When a neutral vacancy on the Ni sublattice (V_Ni) (next to 6 Fe, 2 Ni and 4 Pt) in orthorhombic MnFe4Pt3Ni4 (Pmmm, orthorhombic) (48-atom cell, from the pure elements) is calculated with DFT (r2SCAN), the formation energy is 1.72 eV.
We ran DFT (r2SCAN) on hexagonal Nb4ZnSnC2 (P-6m2, hexagonal) and found that its unit cell dimension a is 3.195 Å and its c-axis lattice parameter is 13.75 Å.
When LaYO2Te (I4mm) is calculated with TASK, the calculated band gap is 2.75 eV.
We ran rMS-RPBEl on the (11-20) trigonal HfCo2P2 surface (P-3m1, trigonal) (12.7 Å film) and found that its calculated band gap is 0.00 eV.
When the (10-10) rhombohedral SrNiCu2 surface (R-3m, rhombohedral) (5.9 Å film) is calculated with DFT (r2SCAN), the mean NN distance is 2.489 Å, the film thickness t from the outermost nuclear positions is 4.623 Å and the closest atom–atom distance is 2.276 Å.
We ran DFT-PBEsol on the (010) surface of YIrGe (Pnma) (8.5 Å film) and found that its surface energy is 1.69 J m-2.
When tetragonal SrPdCuGe2 (I-4m2, tetragonal) is calculated with DFT-PBEsol, the softest optical mode frequency at q = 0 (negative if unstable) is 41.39 cm-1.
We ran PBEsol+SOC on Co substituting for Ru in RuTlF6 (R-3) (1 in 4) (remark: doubtful: the moment doesn't fit the electron count, so bands are partly filled on this k-mesh) and found that its net spin magnetic moment per cell is 8.642 Bohr magnetons, its largest atomic spin magnetic moment is 1.966 Bohr magnetons and its largest orbital moment magnitude on any atom is 0.089 Bohr magnetons.
We ran hybrid DFT (HSE06) on a substitutional Se impurity at the Br site (Se_Br) in tetragonal InSb2O4Br (P4/mmm, tetragonal) (1 in 4) and found that its calculated max. energy gap near E_F is 0.824 eV, its calculated electronic gap between occupied and empty levels is 0.000 eV, its net spin magnetic moment per cell is 1 Bohr magnetons and its largest atomic spin magnetic moment is 0.399 Bohr magnetons.
When hexagonal lithium peroxide (P6_3/mmc, hexagonal) is calculated with DFT (LDA), the calculated max. energy gap near E_F is 2.120 eV and the calculated electronic gap between occupied and empty levels is 2.120 eV. Experiment gives it an optical gap of 3.0 eV (powder, 295 K, UV/Vis diffuse reflectance).
We ran HSEsol on a (110) film of Sc2CoGa (about 9 Å thick, with Ru for the outermost Ga) (remark: doubtful) and found that its largest atomic spin magnetic moment is 1.794 Bohr magnetons.
We ran DFT-PBEsol on the (110) surface of VWGe4 (C2/m) (9.1 Å film) and found that its near-Fermi-level density of states (DOS, window half-width ≈ 0.2 eV) is 0.605 states/eV per atom.
When a substitutional Os impurity at the Fe site (Os_Fe) (site 1 of 4) in monoclinic Sc3Fe8Ga (Cm, monoclinic) (1 in 24) is calculated with hybrid DFT (HSE06) (remark: doubtful: it includes the strain energy of another functional's geometry), the substitution energy E_sub is -0.33 eV.
We ran DFT (LDA) on the (100) tetragonal U2Co2In surface (P4/mbm, tetragonal) (3.7 Å film) and found that its near-Fermi-level density of states (DOS, window half-width ≈ 0.2 eV) is 2.233 states/eV per atom.
When the (010) orthorhombic Ga2Al3As4Sb surface (Imm2, orthorhombic) (4.1 Å film) is calculated with DFT (LDA), the electron affinity (EA) is 3.87 eV.
We ran DFT-PBEsol on a neutral N interstitial (N_i) in tetragonal Sc2HfIr9 (P4/mmm, tetragonal) (24-atom cell) and found that its near-Fermi-level density of states (DOS, window half-width ≈ 0.4 eV) is 0.695 states/eV per atom.
When triclinic Sr2Ni2SbAsN (P1, triclinic) is calculated with WC (remark: doubtful: it includes the strain energy of another functional's geometry), the Sr2Ni2As2N–Sr2Ni2Sb2N mixing energy (C2/m endmembers as reference) is 17.64 meV/atom.
We ran PET-MAD-S 1.6+D3(BJ) (machine-learned potential) on a neutral vacancy on the S sublattice (V_S) (site 2 of 3) in trigonal Hf2SnS3Se3 (P3m1, trigonal) (63-atom cell, from the pure elements) and found that its formation energy is 2.31 eV.
When a substitutional O impurity at the N site (O_N) (site 1 of 2) in monoclinic Al6N2P3As (Cm, monoclinic) (1 in 6) is calculated with SCAN+rVV10, the net spin magnetic moment per cell is 1.001 Bohr magnetons and the largest atomic spin magnetic moment is 0.134 Bohr magnetons.
We ran rev-vdW-DF2 on monoclinic PdNb2Se6 (C2/m, monoclinic) and found that its near-Fermi-level density of states (DOS, window half-width ≈ 0.4 eV) is 0.234 states/eV per atom.
When a 2D sheet of rhombohedral germanium phosphide (GeP) (R3m, rhombohedral) (4 layers) is calculated with BEEF-vdW (remark: doubtful), the electron affinity (EA) is 4.80 eV.
When the (001) orthorhombic Y3Co surface (Pnma, orthorhombic) (15.4 Å film) is calculated with hybrid DFT (HSE06), the calculated band gap is 0.00 eV. Measurements on bulk Y3Co (Pnma) find a band gap of 0 eV (a metal, no gap).
We ran DFT-PBEsol on W4Ge3Si5 (Amm2) and found that its ΔE_f is -0.27 eV per atom.
When a neutral Pt vacancy in Rh2Pt (P-3m1) (27-atom cell) is calculated with DFT (LDA), the near-Fermi-level density of states (DOS, window half-width ≈ 0.4 eV) is 1.487 states/eV per atom.
We ran DFT (LDA) on orthorhombic Li2MgBr4 (Cmmm, orthorhombic) and found that its calculated max. energy gap near E_F is 4.471 eV and its calculated electronic gap between occupied and empty levels is 4.471 eV.
When a substitutional In impurity at the Ge site (In_Ge) in thortveitite-type scandium pyrogermanate (1 in 6) is calculated with DFT-PBEsol, the net spin magnetic moment per cell is 1 Bohr magnetons and the largest atomic spin magnetic moment is 0.204 Bohr magnetons.
When a neutral Pt-on-S antisite (Pt_S) in a sheet of platinum disulfide (PtS2) (36-atom cell) is calculated with HSE12 (remark: doubtful), the ionisation energy is 6.88 eV.
We ran HSE12s on the (001) orthorhombic TiNb2Ru6Al3 surface (Immm, orthorhombic) (19.4 Å film) and found that its near-Fermi-level density of states (DOS, window half-width ≈ 0.2 eV) is 0.267 states/eV per atom.
We ran SOGGA on trigonal Pt4CuAg3Bi8 (P-3m1, trigonal) and found that its ΔE_f is -0.13 eV per atom.
When the (010) monoclinic SnGeBi2Se5 surface (Cm, monoclinic) (5.8 Å film) is calculated with SCAN+rVV10, the ionisation energy is 4.97 eV.
We ran r²SCAN+D3(BJ)-ATM on Zr4SnSe5Te5 (P3m1) and found that its near-Fermi-level density of states (DOS, window half-width ≈ 0.4 eV) is 0.201 states/eV per atom.
We ran sX-LDA on the (10-10) trigonal GaAl2N3 surface (P31m, trigonal) (4.7 Å film) and found that its calculated lowest direct bandgap is 2.409 eV. Measurements on GaAl2N3 (alloy, P63mc) find a band gap of 4.87 eV (film, optical transmittance and reflectance).